First-principles data

1. lanthanum gold silicide LaAuSi in #194: r2SCAN meta-GGA ρ0λ along c 77.59 10⁻¹⁶ Ω m²
2. InHCl in #139: DFT (PBEsol) frequency of the lowest Γ-point optical mode (negative values denote imaginary frequencies) 32.93 cm⁻¹, mean electronic dielectric constant ε∞ 4.401, directionally averaged long-wavelength refractive index 2.098
3. Ti4MoWAl6 in C2/m: N12 formation energy from the elements -0.33 eV per atom
4. ordered In0.75Al0.25As0.5Sb0.5 in #156: DFT (PBEsol) frequency of the lowest Γ-point optical mode (negative values denote imaginary frequencies) 25.92 cm⁻¹, mean κ_lat (T = 300 K) 6.300 W/(m K), lattice contribution to the thermal conductivity normal to the c axis at 300 K 7.140 W/(m K), direction-averaged lattice contribution to the thermal conductivity at 300 K with every element isotopically pure 6.313 W/(m K)
5. Sc-Ir-Rh-Ga compound ScIrRhGa in #216, on the lattice of ScIrCoGa: BEEF-vdW frequency of the lowest Γ-point optical mode (negative values denote imaginary frequencies) 175.5 cm⁻¹
6. ordered NaMgSb0.5P0.5 in #99, 1 + 1 superlattice: PET-OMat-S (machine-learned potential) arithmetic mean of the Voigt and Reuss shear moduli 18.71 GPa, VRH Young's modulus 46.69 GPa, maximum phonon frequency at Γ (simulation cell) 312.7 cm⁻¹, VRH Poisson's ratio 0.247, longitudinal wave speed cL in a polycrystal 4.484 km/s, transverse sound velocity vt of the polycrystalline aggregate 2.597 km/s
7. Zr-Mo-Zn compound ZrMoZn4 in #216, -0.5% biaxial strain in the (111) plane: HSE06 hybrid DFT mean atomic volume 15.1 Å3/atom
8. radium yttrium molybdenum oxide Ra2YMoO6 in #225, +1.5% biaxial strain in the (001) plane: DFT-LDA DOS near EF (about ±0.2 eV) 0.371 states/eV per atom
9. cobalt rhodium indium oxide CoRhIn2O8 in #2: HISS mean atomic volume 10.9 Å3/atom
10. MgPb3S2Se2 in #160: r2SCAN meta-GGA frequency of the lowest Γ-point optical mode (negative values denote imaginary frequencies) 36.50 cm⁻¹
11. Hf-Zr-Cu compound HfZr4Cu in #123, on the lattice of HfZr4Ag: v2-sregTM DOS near EF (about ±0.2 eV) 1.202 states/eV per atom
12. In3YSb2Te6 in Cm: r2SCAN meta-GGA conduction-band effective mass 0.22 m_e
13. SbS2 in #12, +0.5% biaxial strain in the (001) plane: HSE06+D3(BJ) frequency of the lowest Γ-point optical mode (negative values denote imaginary frequencies) 35.68 cm⁻¹
14. potassium tantalum bismuth oxide K2TaBiO6 in #225: DFT (PBEsol) mean atomic volume 13.5 Å3/atom
15. ScAlPAs in R3m, +0.5% biaxial strain in the (11-20) plane: r2SCAN+D3(BJ)-ATM strain energy 0.457 meV/atom, average in-plane stress (σxx + σyy)/2 (tensile > 0) 0.609 GPa
16. BaScAl in P4/nmm, on the lattice of BaScSn: HSE06 hybrid DFT theoretical E_gap 0.00 eV
17. MgCuAl in Imma, at 15 GPa: r2SCAN meta-GGA (remark: without LO-TO splitting) highest Γ-point phonon frequency 540 cm⁻¹
18. nickel copper antimonide NiCuSb2 in #164, +2% biaxial strain in the (11-20) plane: r2SCAN meta-GGA unit cell dimension a 4.108 Å, unit-cell edge length c 5.207 Å, theoretical density 8.139 g/cc, avg. NN distance rNN 2.610 Å, shortest Sb nearest-neighbour distance 2.617 Å, distance from Sb to its farthest first-shell neighbor 2.766 Å; vs measured: unstrained NiCuSb2 (P-3m1): a = 4.057, c = 5.134 Å (300 K, synchrotron powder XRD)
19. lithium barium niobium oxide LiBa2NbO6 in #225: DFT (PBEsol) (remark: without LO-TO splitting) highest Γ-point phonon frequency 695 cm⁻¹
20. barium lead oxide in #148: r2SCAN meta-GGA mean atomic volume 17.5 Å3/atom; vs measured: BaPbO3 (C2/m): volume = 15.47 Å³/atom (diffraction)
21. Y-Ni-Zn compound YNi2Zn3 in #191: DFT (PBEsol) DOS near EF (about ±0.2 eV) 0.634 states/eV per atom, arithmetic mean of the Voigt and Reuss shear moduli 56.75 GPa, VRH Young's modulus 147.4 GPa, elastic constant C11 186.0 GPa, elastic constant C12 72.48 GPa, elastic constant C13 94.79 GPa
22. LaMo2Ga2C in P4/mmm: PET-OMAD-S (machine-learned potential) formation energy from the elements -0.35 eV per atom
23. BaMg2Se3 in Immm: HSE06 hybrid DFT maximum phonon frequency at Γ (simulation cell) 288.8 cm⁻¹
24. Pd-Sn compound Pd3Sn in #59: vdW-DF2 theoretical E_gap 0.00 eV